Computed values

We ran rev-vdW-DF2 on Mo3Co3Al2 (R32, rhombohedral) (at 12 GPa) and found that its mean density of states in a window of roughly ±0.2 eV centred on EF is 0.844 states/eV per atom.
We ran r²SCAN+SOC on IrCu (P4/nmm, tetragonal) and found that its mean density of states in a window of roughly ±0.2 eV centred on EF is 0.692 states/eV per atom and its mean Fermi speed is 3.247 10⁵ m/s.
We ran optB88-vdW on SrLuZn2Si2 (P-3m1, trigonal) and found that its mean density of states in a window of roughly ±0.2 eV centred on EF is 0.490 states/eV per atom.
We ran r2SCAN meta-GGA on Ti3RhPt2 (P4/mmm) and found that its mean density of states in a window of roughly ±0.2 eV centred on EF is 1.062 states/eV per atom, its unscreened plasma energy averaged over polarisation directions is 5.383 eV, its in-plane Drude plasma frequency is 5.102 eV, its orientationally averaged ρλ figure of merit is 7.308 10⁻¹⁶ Ω m², its (ρλ)_ab is 7.296 10⁻¹⁶ Ω m² and its ρ0λ along c is 7.332 10⁻¹⁶ Ω m².
When La2BiSb2 (Immm, orthorhombic) is calculated with PBEsol+SOC, the mean density of states in a window of roughly ±0.2 eV centred on EF is 0.575 states/eV per atom.
When La2Au (R-3m, rhombohedral) is calculated with HSEsol, the mean density of states in a window of roughly ±0.2 eV centred on EF is 1.337 states/eV per atom and the mean Fermi speed is 2.940 10⁵ m/s.
When MnAu2Ga (Fm-3m, cubic) (on the lattice of MnCu2Ga) is calculated with OFR2, the mean density of states in a window of roughly ±0.2 eV centred on EF is 0.320 states/eV per atom, the mean Fermi speed is 8.610 10⁵ m/s, the spin polarisation near the Fermi level is -12.08 % and the largest atomic spin magnetic moment is 3.326 μB.
We ran DFT (PBEsol) on Pb3HgSe4 (P4/mmm, tetragonal) and found that its mean density of states in a window of roughly ±0.2 eV centred on EF is 0.189 states/eV per atom, its Hill-averaged shear modulus GH is 23.35 GPa, its Young's modulus E in the Hill approximation is 61.43 GPa, its C11 is 83.34 GPa, its C12 is 51.54 GPa and its C13 is 29.90 GPa.
We ran DFT-LDA on VTaCN (P-6m2) and found that its mean density of states in a window of roughly ±0.2 eV centred on EF is 0.533 states/eV per atom and its mean Fermi speed is 4.509 10⁵ m/s.
We ran HSE06 hybrid DFT on Ta3In (Pm-3n) and found that its mean density of states in a window of roughly ±0.2 eV centred on EF is 1.053 states/eV per atom.
When Fe3Al (Fm-3m) is calculated with HSE06 hybrid DFT, the mean density of states in a window of roughly ±0.2 eV centred on EF is 0.532 states/eV per atom, the spin polarisation near the Fermi level is -57.20 % and the largest atomic spin magnetic moment is 3.114 μB. As measured, Fe3Al (Fm-3m) has an ordered moment of 1.46 μB (D03, for Fe, Fe1 site).
We ran DFT (PBEsol) on Sc4Cu3 (R-3m, rhombohedral) and found that its mean density of states in a window of roughly ±0.2 eV centred on EF is 0.989 states/eV per atom, its Hill-averaged shear modulus GH is 29.16 GPa, its Young's modulus E in the Hill approximation is 77.89 GPa, its C11 is 118.0 GPa, its C12 is 73.84 GPa and its C13 is 52.59 GPa.
We ran r2SCAN meta-GGA on CrB-type YGe (-1.6% biaxial strain in the (001) plane) and found that its mean density of states in a window of roughly ±0.2 eV centred on EF is 0.479 states/eV per atom, its mean Fermi speed is 4.765 10⁵ m/s, its total energy per atom referenced to zero strain is 6.856 meV/atom and its average of the two in-plane principal stresses (tension taken as positive) is -3.140 GPa.
We ran r²SCAN-L on PtAu2Zn (P4mm, tetragonal) (on the lattice of NiAu2Zn) and found that its mean density of states in a window of roughly ±0.2 eV centred on EF is 0.261 states/eV per atom and its mean Fermi speed is 10.04 10⁵ m/s.
When MoNi2Al (P4/mmm, tetragonal) (on the lattice of MoRu2Al) is calculated with vdW-DF-C09, the mean density of states in a window of roughly ±0.2 eV centred on EF is 1.102 states/eV per atom and the mean Fermi speed is 3.099 10⁵ m/s.
When L12 NiAu3 is calculated with HSE12s (remark: doubtful), the mean density of states in a window of roughly ±0.2 eV centred on EF is 0.292 states/eV per atom and the mean Fermi speed is 9.090 10⁵ m/s.
When Ta3S2 (I4/mmm, tetragonal) is calculated with WC, the mean density of states in a window of roughly ±0.2 eV centred on EF is 0.457 states/eV per atom.
We ran r2SCAN meta-GGA on Ir5InAl4 (P4/mmm, tetragonal) and found that its mean density of states in a window of roughly ±0.2 eV centred on EF is 0.227 states/eV per atom.
When PtSi4C4Sn (P3m1) is calculated with MS2, the mean density of states in a window of roughly ±0.2 eV centred on EF is 0.154 states/eV per atom.
When LaHf2Ga2 (I4/mmm, tetragonal) is calculated with HSE06 hybrid DFT, the mean density of states in a window of roughly ±0.2 eV centred on EF is 0.788 states/eV per atom.
When AlPbP (P3m1, trigonal) is calculated with WC, the mean density of states in a window of roughly ±0.2 eV centred on EF is 0.451 states/eV per atom.
When B1 CrC (-0.8% biaxial strain in the (110) plane) is calculated with WC, the mean density of states in a window of roughly ±0.2 eV centred on EF is 1.043 states/eV per atom, the mean Fermi speed is 2.479 10⁵ m/s, the spin polarisation near the Fermi level is 51.47 % and the largest atomic spin magnetic moment is 1.315 μB.
When BaMg2Cu2 (I4/mmm) (+0.75% uniaxial strain along [001]) is calculated with DFT-LDA, the mean density of states in a window of roughly ±0.2 eV centred on EF is 0.558 states/eV per atom, the total energy per atom referenced to zero strain is 0.088 meV/atom and the uniaxial tensile stress (negative in compression) is 0.263 GPa.
We ran r2SCAN meta-GGA on Ti3Cu4 (I4/mmm) (+2% biaxial strain in the (001) plane) and found that its mean density of states in a window of roughly ±0.2 eV centred on EF is 0.400 states/eV per atom, its spin polarisation near the Fermi level is -7.14 %, its largest atomic spin magnetic moment is 0.367 μB, its total energy per atom referenced to zero strain is 7.264 meV/atom and its average of the two in-plane principal stresses (tension taken as positive) is 4.338 GPa. Experiment gives unstrained Ti3Cu4 (I4/mmm) an ordered moment of 0.17 μB (single crystal, for Ti, 5 K, single-crystal neutron diffraction).